Calculated properties

According to DFT-HSE06, monoclinic TaBiBa<sub>2</sub>O<sub>6</sub> has a strong-absorption onset (α = 10 μm⁻¹) of 4.277 eV, a reflectance at 589 nm of 13.80 %, a refractive index at a wavelength of 589 nm of 2.182, an extinction coefficient at 589 nm of 0.000, a refractive index at a wavelength of 193 nm of 2.642 and an extinction coefficient at 193 nm of 1.095.
At the HSE12 level, monoclinic NbAlSc<sub>2</sub>O<sub>7</sub> in Cm shows a computed band gap E<sub>g</sub> of 6.23 eV.
According to DFT-HSE06, cubic Ga<sub>7</sub>Ti in Fm-3m has a density of states N(E) averaged over approximately E<sub>F</sub> ± 0.2 eV of 0.483 states/eV per atom.
At the DFT-PBEsol level, orthorhombic BiMn<sub>3</sub> in Cmcm shows a total magnetic moment per atom of 1.02 μB per atom.
At the SOGGA level, tetragonal Cu<sub>3</sub>Ti<sub>4</sub> in I4/mmm shows a mean atomic volume of 14.2 Å3/atom.
At the r2SCAN+D3(BJ) level, GaSeBr7 in Pc (+1% uniaxial strain along [100]) shows a mean atomic volume of 33.9 Å3/atom. When unstrained GaSeBr7 (Pc) is measured, the volume is 33.69 Å³/atom (208 K, diffraction).
According to DFT-PBEsol, monoclinic AgPd<sub>2</sub>Eu<sub>2</sub> in C2/c has a calculated density of 9.474 g/cm3, a mean nearest-neighbour (NN) spacing of 2.810 Å, a cell length a of 9.856 Å, a cell length b of 5.602 Å, a cell length c of 8.229 Å and an angle between the a and c axes of the conventional cell of 105.5 deg.
At the RPA@r2SCAN level, orthorhombic AgPt<sub>2</sub> in Cmcm shows an E − E(I4/mmm ordering) of 0.721 meV atom⁻¹.
At the DFT-HSE06 level, tetragonal Zn<sub>5</sub>Ag in P4/mmm shows a mean atomic volume of 15.4 Å3/atom.
At the r2SCAN+rVV10 level, hexagonal Mo<sub>2</sub>TaTe<sub>6</sub> in P-6m2 shows a formation enthalpy of -0.31 eV per atom.
At the DFT-r2SCAN level, rhombohedral FeLaO<sub>3</sub> (uniaxial strain ε = +2% along [11-20]) shows a mean atomic volume of 12.3 Å3/atom. Measurements on unstrained FeLaO3 (Pnma) find a volume of 12.10 Å³/atom (50 K, diffraction).
At the DFT-r2SCAN level, orthorhombic PbBF<sub>5</sub> in Pmn2<sub>1</sub> (at the lattice parameters of BaBF<sub>5</sub>) shows a mean nearest-neighbour (NN) spacing of 1.680 Å and a ⟨d<sub>NN</sub>⟩ (Pb site, 11-fold coordination) of 2.813 Å.
At the DFT-PBEsol level, trigonal Pd<sub>2</sub>HfO<sub>6</sub> in P-31m shows a lowest optical phonon frequency at Γ (imaginary shown as negative) of 163.0 1/cm.
At the SCAN level, Cd2Mg3S3Se2 in Imm2 (remark: doubtful: it includes the strain energy of another functional's geometry) shows a formation enthalpy of -1.24 eV per atom.
At the PET-MAD-S 1.6 (machine-learned potential) level, tetragonal Pd<sub>7</sub>Mo in I4/mmm shows a mean atomic volume of 14.9 Å3/atom.
According to DFT-PBEsol, tetragonal Ga<sub>2</sub>Co<sub>2</sub>Ce in I4/mmm has a max. atomic spin moment m<sub>s</sub> of 0.000 μB and a degree of spin polarisation around E<sub>F</sub> of 29.15 %.
According to MS-PBEl, Ag9Cu in C2/m (+2% uniaxial strain along [001]) has a computed band gap E<sub>g</sub> of 0.00 eV.
At the DFT-PBEsol level, orthorhombic Cu<sub>4</sub>CoCaO<sub>6</sub> in Pmm2 shows a calculated density of 5.785 g/cm3, a mean nearest-neighbour (NN) spacing of 1.951 Å, a cell length a of 3.896 Å, a cell length b of 10.28 Å, a cell length c of 3.220 Å and a ⟨d<sub>NN</sub>⟩ (Co site, 6-fold coordination) of 2.093 Å.
According to HLE17, K2CN2 in C2/m (remark: doubtful) has a m<sub>h</sub>* (harmonic average over directions) of 4.106 m_e.
At the DFT-r2SCAN level, monoclinic SnCu<sub>2</sub>Pd<sub>2</sub> in C2/m (under biaxial strain of +1% in the (001) plane) shows a cell length a of 8.261 Å, a cell length b of 4.069 Å, a cell length c of 5.862 Å, a calculated density of 10.27 g/cm3, a mean nearest-neighbour (NN) spacing of 2.620 Å and a minimum distance from Pd to its nearest neighbors of 2.688 Å.
At the DFT-r2SCAN level, rhombohedral PuB<sub>2</sub>C in R-3m shows a total magnetic moment per atom of 1.17 μB per atom.
According to DFT-PBEsol, triclinic Sn<sub>3</sub>Ga<sub>2</sub>Cd<sub>2</sub> in P-1 (ordering with P-1 symmetry, 50% of pairs unlike) has a density of states N(E) averaged over approximately E<sub>F</sub> ± 0.4 eV of 0.426 states/eV per atom.
At the DFT-PBEsol level, rhombohedral W<sub>2</sub>Zr<sub>5</sub> in R-3m shows a lowest optical phonon frequency at Γ (imaginary shown as negative) of 54.65 1/cm.
At the DFT-r2SCAN level, CaCu3PdZn2 in Fmm2 (+0.8% biaxial strain in the (001) plane) shows a mean atomic volume of 15.3 Å3/atom.